crystal; space group; system; functional; remark; calculated electronic band gap [eV]; lab value
Cs2Pb2Cl3Br3; P4mm; at a pressure of 0.5 GPa; HSE06@PBE; -; 2.63; CsPbBr1.5Cl1.5 (alloy, Pnma) at ambient pressure: band gap = 2.72 eV
CuMn4AlSe8; F-43m; -; HSE; -; 0.00; -
Ta2NbAsO10; Amm2; +1.5% biaxial strain in the (001) plane; HSE06@PBE; -; 4.74; -
ZrVSe2Te2; Pm; +4.5% shear strain between [010] and [001]; DFT-LDA; -; 0.00; -
trigonal Se; -; uniaxial ε_[11-20] = -2.25%, ε_⊥ = 0; rev-vdW-DF2; -; 0.40; unstrained Se (hexagonal selenium, P3121): band gap = 1.8 eV (quoted experimental value)
ReO3-type WO3; -; [110] axis strained uniaxially by -1%; r²SCAN; -; 0.91; unstrained WO3 (P21/c): band gap = 2.8 eV (approximate)
PbO; -; 2D form, fixed SnO cell; r²SCAN; doubtful: two programs disagree under PBEsol; 3.05; -
Ga4SeS3; P3m1; -; PBE0@PBE; -; 2.79; -
Ti2SiGe; C2/m; ε_biax = +2% in the (001) plane, all other strains zero; revPBE; -; 0.00; -
WSTe; R3m; at a pressure of 4 GPa; GW (G0W0 from PBEsol); -; 0.62; -
WMoSeTe3; P3m1; biaxially strained by +0.5% in the (0001) plane; rev-vdW-DF2; -; 0.54; -
SrBaTi2O6; P4/mmm; -; RPBE; -; 1.84; Ba0.5Sr0.5TiO3 (alloy, Pm-3m): optical gap = 3.96 eV (film)
rock-salt SrS; -; [001] axis strained uniaxially by +2%; GW (G0W0 from PBEsol); -; 3.97; unstrained SrS (Fm-3m): band gap = 4.1 eV (298 K)
WMo3Se8; P-6m2; biaxially strained by +0.5% in the (0001) plane; rev-vdW-DF2; -; 0.80; -
LiNbO3-type MgSnO3; -; -; revPBE+D3; -; 2.45; MgSnO3 (phase not stated): optical gap = 3.38 eV (film, direct allowed, spray-deposited from 1:1 Mg:Sn solution, annealed at 500 C, Tauc plot)
B1 NaI; -; -; PBE0; -; 5.36; band gap = 5.9 eV (at an uncertain temperature)